Benchmark for CsDyS2 (P63/mmc)

Lattice constant c: calculated: DFT (PBEsol) 15.8 Å | expt.: 15.98 Å
Lattice constant a: calculated: DFT (PBEsol) 4.034 Å | expt.: 4.059 Å